Calculated properties

formula	symmetry	case	method	remark	result	experimental value
SiSn	No. 194	-	PBE	doubtful: it includes the strain energy of another functional's geometry	total energy with respect to the Pmm2 structure 237.7 meV/atom	-
YTaO₄	No. 115	-	PBEsol	without LO-TO splitting	highest optical phonon frequency at Γ 664 cm^-1	YTaO4 (M fergusonite (monoclinic)): highest zone-centre phonon 825 cm⁻¹ (Raman-active modes only, Raman spectroscopy)
Zr₃SiO₈	No. 10	at 10 GPa	r2SCAN	-	volume per atom 11 Å3/atom	-
MnNi2Si	P42/mmc	-	LDA	not the ground state; doubtful: it includes the strain energy of another functional's geometry	configurational energy (Fm3̄m ordering taken as zero) 99.17 meV/atom	-
CoAgAlAs	No. 6	-	PBEsol	-	average DOS within approximately ±0.2 eV of the Fermi level 0.579 states/eV per atom	-
AgI	No. 225	-	LDA	-	volume per atom 26 Å3/atom	AgI (P6mm): volume 34.45 Å³/atom (diffraction)
CdHgSSe	No. 160	-1.5% uniaxial strain along [0001]	revPBE+D3(BJ)	without LO-TO splitting	highest optical phonon frequency at Γ 265 cm^-1	-
Ba₂TiSnO₆	No. 123	-1.2% biaxial strain in the (001) plane	PBEsol	-	volume per atom 13 Å3/atom	-